First-principles data

When In2S3 (beta, tetragonal, I41/amd) is measured, the band gap is 2.0 eV (single crystal, optical absorption).
Task: estimate the HSE06 result for In2S3 (No. 8).
Answer: calculated band-gap energy 1.88 eV